Computed values

With Stillinger-Weber (force field), we obtain for Cd2Hg5Se7 (R3m) an average volume per atom of 28.0 Å³ per atom.
With PET-OMat-S (machine-learned potential), we obtain for La2CrO4 (I4/mmm) an average volume per atom of 14.4 Å³ per atom.
As measured, SnTe (Fm-3m) has a volume of 31.45 Å³/atom (diffraction). With DFT (PBEsol), we obtain for rocksalt SnTe (Fm-3m) an average volume per atom of 31.1 Å³ per atom.
Experiment gives BeO (P42/mnm) a volume of 6.97 Å³/atom (diffraction). Calculations on beta-BeO with DFT (PBEsol) yield an average volume per atom of 7.2 Å³ per atom.